Calculated properties

PET-OMAD-S (machine-learned potential) run on Sc-Zr compound ScZr₄ (I4/m) finished: G_VRH = 21.47 GPa, VRH Young's modulus = 58.71 GPa, stiffness matrix element C11 = 99.13 GPa, stiffness matrix element C12 = 54.12 GPa, stiffness matrix element C13 = 68.62 GPa, stiffness matrix element C33 = 81.91 GPa
DFT-r2SCAN run on Cu2GaBSe4 (I-4) finished: effective mass of electrons = 0.13 m_e
DFT-HSE06 run on MoVTe4 (P-6m2) finished: calculated Eg = 0.47 eV
DFT-HSE06 run on SrTeF₆ (Fm-3m) finished: ρ_calc = 3.013 g/cm^3, average nearest-neighbor distance = 2.111 angstrom, a = 8.987 angstrom, mean bond length between the Sr site and its 6 nearest neighbours = 2.427 angstrom
rMS-RPBEl run on Zr-Cu-Al compound ZrCu₆Al (P4/mmm), on the lattice of ZrNi6Al finished: near-Fermi-level density of states (DOS, window half-width ≈ 0.2 eV) = 0.509 states/eV per atom
LDA (VWN) run on ZrPtS₃Te (P3m1), +0.5% biaxial strain in the (0001) plane (remark: doubtful: the gap is so narrow that the bands may be crossed or inverted) finished: calculated Eg = 0.08 eV
DFT (LDA) run on molybdenum titanium nitride MoTi₅N₆ (P4/mmm) finished: near-Fermi-level density of states (DOS, window half-width ≈ 0.4 eV) = 0.483 states/eV per atom
DFT-PBEsol run on CaZnSi₂N₄ (I-4) finished: heat of formation = -1.08 eV/atom
DFT-r2SCAN run on Ba₂BiSbO₆ (C2/m), +1% uniaxial strain along [100] finished: volume per atom = 15.8 Å^3/atom [experimental value: unstrained Ba2BiSbO6 (C2/m): volume 15.54 Å³/atom (diffraction)]
DFT-PBEsol run on CoNi2Ga3 (P4/mmm), at 4 GPa finished: near-Fermi-level density of states (DOS, window half-width ≈ 0.2 eV) = 0.539 states/eV per atom
DFT-r2SCAN run on BaRuAs2 (R-3m) finished: ρ_calc = 7.114 g/cm^3, average nearest-neighbor distance = 2.741 angstrom, a = 4.260 angstrom, c-axis lattice parameter = 17.30 angstrom, mean bond length between the Ru site and its 6 nearest neighbours = 2.566 angstrom
DFT-r2SCAN run on rhenium silicide Re₃Si₄ (I4/mmm) finished: near-Fermi-level density of states (DOS, window half-width ≈ 0.2 eV) = 0.382 states/eV per atom
DFT-PBEsol run on Au-Pd-Sn compound AuPd₂Sn (P4/mmm) finished: min. optical phonon freq. at Γ (imag. as negative) = 86.79 cm-1, ρab (phonon-limited, 300 K) = 32.79 μΩ·cm, c-axis ρe-ph at 300 K = 27.46 μΩ·cm, λep = 0.654, electron mean free path at 300 K = 3.502 nm
DFT-PBEsol run on platinum palladium silicide PtPdSi₄ (P4/mmm), at 10 GPa finished: min. optical phonon freq. at Γ (imag. as negative) = 83.18 cm-1
r²SCAN+D3(BJ) run on Bi4Se4I3Cl (Cm) (remark: without LO-TO splitting) finished: ω_max(Γ) = 189 cm-1
DFT-r2SCAN run on gold tin antimonide AuSnSb (F-43m) (remark: without LO-TO splitting) finished: ω_max(Γ) = 89 cm-1